DFT results

Task: estimate the DFT (LDA) result for tetragonal BaPbF4 [P4/mmm].
Answer: V/N 17.4 Å³ per atom

Q: What does DFT-r2SCAN give for β-brass (CuZn) [Pm-3m] (+1% biaxial strain in the (111) plane)?
A: The V/N is 12.6 Å³ per atom.
When unstrained CuZn (Pm-3m) is measured, the volume is 12.77 Å³/atom (diffraction).

Task: estimate the DFT-r2SCAN result for CaNi2Si2 [I4/mmm].
Answer: V/N 15.1 Å³ per atom

Task: estimate the DFT-PBE result for monoclinic CdHg3S4 [Cm].
Answer: V/N 26.9 Å³ per atom